We ran GGA-PBEsol on TiO2-II (Pbcn) and found that its density is 4.348 g/cm³, its mean distance to the nearest neighbour is 1.871 Å, its lattice constant a is 4.541 Å, its lattice constant b is 5.498 Å, its lattice constant c is 4.886 Å and its mean distance from the Ti site to its 7 nearest neighbours is 2.130 Å. When TiO2 (Pbcn) is measured, the density is 4.37 g/cm³ (srilankite) and a = 4.531, b = 5.501, c = 4.906 Å (powder, on the paper's own axes).

We ran GGA-PBEsol on CdN₂RbY (Ima2, No. 46) and found that its density is 4.394 g/cm³, its mean distance to the nearest neighbour is 2.404 Å, its lattice constant a is 8.164 Å, its lattice constant b is 8.657 Å and its lattice constant c is 13.47 Å.

We ran GGA-PBE on A15 AlV₃ (spins alternating (111) planes) and found that its density is 5.382 g/cm³ and its mean distance to the nearest neighbour is 2.478 Å.

We ran GGA-PBEsol on NbO₆Sr₂Ti (Fm3̄m, No. 225) (+0.5% uniaxial strain along [110]) and found that its density is 5.510 g/cm³, its mean distance to the nearest neighbour is 2.133 Å, its shortest distance from Nb to its first shell of neighbours is 1.991 Å, its longest distance from Nb to its first shell of neighbours is 1.995 Å and its mean transverse strain is -0.137 %.

When AgAlPCl (R3m) is calculated with PBE+D3(BJ), the density is 4.410 g/cm³, the mean distance to the nearest neighbour is 2.534 Å, the lattice constant a is 3.693 Å, the lattice constant c is 19.25 Å and the mean distance from the Ag site to its 3 nearest neighbours is 2.648 Å.

We ran GGA-PBEsol on body-centered cubic Au and found that its density is 19.20 g/cm³, its mean distance to the nearest neighbour is 2.807 Å, its lattice constant a is 3.242 Å and its shortest distance from Au to another atom is 2.807 Å. Experimentally, Au (ccp, Fm-3m) has a density of 19.32 g/cm³ (293 K).

We ran r²SCAN on CdMg4SeTe4 (R-3m) and found that its density is 5.194 g/cm³, its mean distance to the nearest neighbour is 2.929 Å, its lattice constant a is 4.164 Å, its lattice constant c is 51.04 Å and its mean distance from the Mg site to its 6 nearest neighbours is 2.930 Å.

We ran GGA-PBEsol on InN (P6̄m2, No. 187) and found that its density is 8.200 g/cm³, its mean distance to the nearest neighbour is 2.360 Å, its lattice constant a is 3.216 Å, its lattice constant c is 2.913 Å and its shortest distance from In to another atom is 2.360 Å. Experimentally, InN (P63mc) has a density of 6.81 g/cm³ (298 K).